{"compound": "Ba2O6PuTa", "space_group": "C2/m, #12", "method": "r2SCAN+U", "magnitude of ms(Pu) with SOC [μ_B]": 4.18}
{"compound": "BiRbSe2", "space_group": "R-3m, #166", "method": "r2SCAN shifted to the HSE06 gap + spin-orbit coupling", "refractive index extrapolated to infinite wavelength": 3.10, "electronic part of the relative permittivity (εel)": 9.60, "589 nm refractive index": 3.67, "long-wavelength birefringence": 0.407, "birefringence Δn at 589 nm": 0.644, "optical absorption edge at 1 μm⁻¹ (direct transitions only) [eV]": 1.58}
{"compound": "NiV", "space_group": "Pmma, #51", "method": "r²SCAN", "DOS at EF [per eV per atom]": 0.58}
{"compound": "AcBaCrO4", "space_group": "I4mm, #107", "method": "r2SCAN+U", "mh (∥ ab) [m_e]": 3.9, "effective mass of holes in the c direction [m_e]": 23}
{"compound": "K2AuPuO6", "space_group": "I4/mmm", "method": "r2SCAN+U", "magnitude of ms(Pu) with SOC [μ_B]": 0.95}
{"compound": "Sr2Ag3Sn", "space_group": "Cm", "method": "r²SCAN", "bulk elastic modulus [GPa]": 45}
{"compound": "Cl8Fe2Pt", "space_group": "C2/m, #12", "method": "r2SCAN+U+rVV10", "enthalpy of formation [eV atom⁻¹]": -0.82}
{"compound": "F4PuRb", "space_group": "Pnma, #62", "method": "r2SCAN+U", "average net Bader charge per Rb atom [e]": 0.90, "average net Bader charge per Pu atom [e]": 2.35, "average net Bader charge per F atom [e]": -0.81}
{"compound": "Al2Ge2Ra3", "space_group": "Immm, #71", "method": "r²SCAN", "L*": 72, "CIELAB a*": 2, "CIE 1976 b* coordinate": -2, "C*": 3}
{"compound": "Al3Cu2La", "space_group": "Cmcm, #63", "method": "r²SCAN", "dNN(Cu–Al) [Å]": 2.45, "dNN(La–Al) [Å]": 3.25}
{"compound": "Au2C3Ti5", "space_group": "R-3m, #166", "method": "r²SCAN", "L*": 75, "CIELAB a*": 0.00, "CIE 1976 b* coordinate": 1, "C*": 1}
{"compound": "Nb2Ru5V", "space_group": "Pbam, #55", "method": "r²SCAN", "second-order elastic constant C44 [GPa]": 122, "second-order elastic constant C55 [GPa]": 136, "second-order elastic constant C66 [GPa]": 91.1}
{"compound": "Cs2KGeBr5", "space_group": "Cmc21", "method": "r2SCAN+rVV10", "electric field gradient (EFG) Vzz at potassium nuclei [×10²¹ V/m²]": 1.61, "quadrupole asymmetry parameter for potassium": 0.41, "unsigned quadrupole coupling constant (QCC) of K [MHz]": 2.35, "highest K NQR frequency [MHz]": 1.21, "electric field gradient (EFG) Vzz at germanium nuclei [×10²¹ V/m²]": -5.84, "quadrupole asymmetry parameter for germanium": 0.32}
{"compound": "Ca2MgPd2", "space_group": "Immm, #71", "method": "r²SCAN", "unsigned quadrupole coupling constant (QCC) of Mg [MHz]": 10.9, "highest Mg NQR frequency [MHz]": 2.98}
{"compound": "LaNiPtAl5", "space_group": "Imm2", "method": "r²SCAN", "bulk elastic modulus [GPa]": 105}
{"compound": "SrTeO3·H2O", "space_group": "P21/c, #14", "method": "r2SCAN+rVV10", "first-order pressure coefficient of the electronic gap [meV/GPa]": 17.9, "theoretical ∂Eg/∂(ln V) [eV]": -0.74, "theoretical change in the smallest direct energy gap per unit volumetric strain [eV]": -0.74, "bulk modulus (K) [GPa]": 41.5}
{"compound": "La3Pd2Cu9", "space_group": "Immm", "method": "r²SCAN", "smallest copper–copper separation d_min [Å]": 2.51, "dNN(Pd–Cu) [Å]": 2.63, "dNN(La–Cu) [Å]": 2.93}
{"compound": "O6Pt2Ra", "space_group": "P-31m, #162", "method": "r²SCAN", "electric field gradient (EFG) Vzz at radium nuclei [×10²¹ V/m²]": -24.2, "quadrupole asymmetry parameter for radium": 0.00, "electric field gradient (EFG) Vzz at oxygen nuclei [×10²¹ V/m²]": -10.5, "quadrupole asymmetry parameter for oxygen": 0.66, "unsigned quadrupole coupling constant (QCC) of O [MHz]": 6.48, "highest O NQR frequency [MHz]": 1.81}
{"compound": "Al3Cs2F12Li", "space_group": "R-3m, #166", "method": "r²SCAN", "in-plane (ab) electron effective mass [m_e]": 0.52, "electron effective mass me* along the c direction [m_e]": 0.49}
{"compound": "double perovskite Ba2DyO6Sb", "method": "r²SCAN", "V/N [Å³/atom]": 15.0, "lab value": "volume 14.98 Å³/atom (diffraction)"}
{"compound": "Ga2SSeTe", "space_group": "Cc, #9", "method": "r2SCAN+rVV10", "second-order elastic constant C46 [GPa]": -1.3}
{"compound": "In2SbZr", "space_group": "P4mm, #99", "method": "r²SCAN", "unsigned quadrupole coupling constant (QCC) of Sb [MHz]": 280, "highest Sb NQR frequency [MHz]": 83.9}
{"compound": "HfPd4Au3", "space_group": "I4/mmm", "method": "r²SCAN", "remark": "metallic, and in good metals electrons carry most of the heat", "ratio of bulk to shear moduli (K/G)": 3.58, "speed of longitudinal sound waves [km/s]": 3.93, "transverse sound velocity [km/s]": 1.77, "average speed of sound [km/s]": 2.00, "Debye temperature (ΘD) [K]": 234, "glass limit of κ_lat [W/m-K]": 0.64}
{"compound": "Ca4O6Pd", "space_group": "R-3c, #167", "method": "r²SCAN", "DOS effective mass md* of the conduction band [m_e]": 4.8, "electron effective density of states (Nc) at 300 K [cm⁻³]": 2.6e+20, "energy separation between the two lowest conduction bands [eV]": 0.00, "hole mass [m_e]": 3.5, "mdh* [m_e]": 4.6, "effective DOS Nv (T = 300 K) [cm⁻³]": 2.4e+20}